Computed values

| formula | space group | system | theory | cell volume per atom [Å³ per atom] | experiment |
|---|---|---|---|---|---|
| SnSi3 | No. 156 | - | PET-OMat-S (machine-learned potential) | 23.9 | - |
| Al4SbAs3 | No. 215 | - | DFT (LDA) | 23.8 | - |
| BN (boron nitride) | No. 187 | biaxially strained by -1.5% in the (0001) plane | DFT (LDA) | 8.1 | unstrained BN (F-43m): volume 5.91 Å³/atom (diffraction) |
| MgZnO2 | No. 123 | biaxially strained by +1.2% in the (001) plane | DFT (PBEsol) | 9.7 | - |
| SiTaC2 | R-3m | - | PET-MAD-S 1.6 (machine-learned potential) | 9.8 | - |
| Lu (lutecium) | No. 194 | - | PET-OMAD-S (machine-learned potential) | 27.0 | volume 29.50 Å³/atom (diffraction) |
| InB3P4 | No. 121 | - | DFT (PBEsol) | 14.3 | - |
| LaRhGe3 | I4mm | - | DFT (PBEsol) | 19.4 | - |
| KNa2Sb | Fm-3m | at 6 GPa | rSCAN | 23.8 | - |
| LiCu2Si | No. 225 | - | PET-OMAD-S (machine-learned potential) | 11.5 | volume 12.04 Å³/atom (diffraction) |
| Rb | Im-3m | - | DFT (LDA) | 77.2 | volume 88.56 Å³/atom (90 K, diffraction) |
| AuCu3-type ScPd3 | - | - | DFT (PBEsol) | 15.3 | volume 15.50 Å³/atom (diffraction) |